[PET-MAD-S 1.6+D3(BJ) (machine-learned potential)] monoclinic InSe (remark: without LO-TO splitting): top zone-centre optical mode = 227 cm^-1 [measured: InSe (gamma (layered), R3m): highest zone-centre phonon = 227 cm⁻¹ (Raman)]
[DFT (PBEsol)] zinc-blende TaN: mean atomic volume = 13.1 Å^3/atom [measured: TaN (P6/mmm): volume = 11.31 Å³/atom (diffraction)]
[PET-OMAD-S (machine-learned potential)] MoNbN2 in No. 164: mean atomic volume = 10.2 Å^3/atom
[DFT (PBE)] HgPSeS2, free-standing 2D crystal: electron affinity = 4.14 eV
[PET-OMat-S (machine-learned potential)] LiY3Pd2Mg2 in R-3m: lowest zone-centre optic mode frequency (negative when imaginary) = 61.70 cm^-1
[DFT-LDA] Ga3InSe3S in No. 156, under uniaxial strain of +1% in the [0001] direction: mean atomic volume = 24.1 Å^3/atom
[PBE+U] ZnNi3Cs4F12 in No. 166: mean atomic volume = 16.5 Å^3/atom
[DFT (PBE)] SnMgSTe in No. 123, at 1.5 GPa: lattice parameter a = 4.098 Å, cell length c = 6.035 Å, volumetric mass density = 4.959 g/cc, mean nearest-neighbour (NN) spacing = 2.898 Å, shortest Mg–neighbor distance in the first coordination shell = 2.898 Å, distance from magnesium to the furthest atom in its first coordination sphere = 3.017 Å
[PBE+U] AlNiCsF6 in No. 74: max. atomic spin moment m_s = 1.850 Bohr magnetons
[DFT (PBE)] Sr4V3O10 in I4/mmm, +0.5% biaxial strain in the (001) plane: mean atomic volume = 12.4 Å^3/atom
[PET-MAD-S 1.6+D3(BJ) (machine-learned potential)] Sb2Te3 in R-3m, -2% biaxial strain in the (0001) plane: lowest zone-centre optic mode frequency (negative when imaginary) = 53.69 cm^-1
[HSE06@PBE] GaN, free-standing 2D crystal: calculated electronic band gap = 3.41 eV
[CHGNet 0.3.0 (machine-learned potential)] fcc Pd: Hill-averaged shear modulus G_H = 30.65 GPa, isotropic Young's modulus in the Voigt–Reuss–Hill (VRH) scheme = 86.48 GPa, elastic constant C11 = 183.0 GPa, elastic constant C12 = 150.3 GPa, elastic constant C44 = 46.63 GPa, isotropic Poisson ratio (VRH) = 0.411 [measured: shear modulus = 43 GPa (polycrystal, coarse-grained, fully dense), Young's modulus = 117 GPa (99.5% purity), C11 = 226.2 GPa (280 K), C12 = 177.1 GPa (single crystal, 293 K, ultrasonic), C44 = 71.73 GPa (cubic, single crystal, 300 K), Poisson's ratio = 0.39 (fcc)]
[revPBE] BiYNa in No. 139, -4.5% equibiaxial strain in (001): mean atomic volume = 28.3 Å^3/atom
[DFT (PBEsol)] RuCo2Ni2Si10 in I4mm, -2.25% biaxial strain in the (001) plane: out-of-plane strain ε_⊥ for the (001) orientation = 2.989 %
[DFT (PBEsol)] Zr2SrBaO6 in No. 123: calculated direct gap E_g,dir = 3.460 eV